crystal & symmetry & functional & result & experiment \\
\hline
InAlN2 & Pna21 & G0W0@r²SCAN, with spin-orbit coupling where it matters, averaged at 300 K, over all directions & mean hole mass by G0W0 2.14 mₑ & - \\
Sn$_{3}$Zr$_{5}$ & No. 193 & PBEsol & energy of formation -0.6 eV/atom & formation enthalpy -0.7379 eV/atom (direct synthesis calorimetry) \\
(110) orthorhombic ZnGeN$_{2}$ surface & No. 33 & r²SCAN & surface energy 1.8 J/m2 & - \\
Na2TiGeO5 & P4/nmm & strained cells' levels (r²SCAN, without spin-orbit coupling) & holes' deformation potential 2.0 eV & - \\
AlNi$_{4}$Zr$_{5}$ & No. 83 & r²SCAN & bulk modulus 140 GPa & - \\
SnPdMgLi & No. 216 & r²SCAN+rVV10 & net moment 0.0 μB/atom & - \\
Al$_{3}$Ni$_{2}$La$_{5}$ & No. 63 & r²SCAN & volume 26 Å³/atom & - \\
Ti$_{4}$As$_{3}$ & No. 220 & G0W0@r²SCAN & lifetime of electrons at 2 eV by G0W0 2.9 fs; inelastic mean free path of electrons at 2 eV by G0W0 0.4 nm; inelastic mean free path of electrons at 5 eV by G0W0 0.35 nm; lifetime of holes at 2 eV by G0W0 5.2 fs; inelastic mean free path of holes at 2 eV by G0W0 1.7 nm & - \\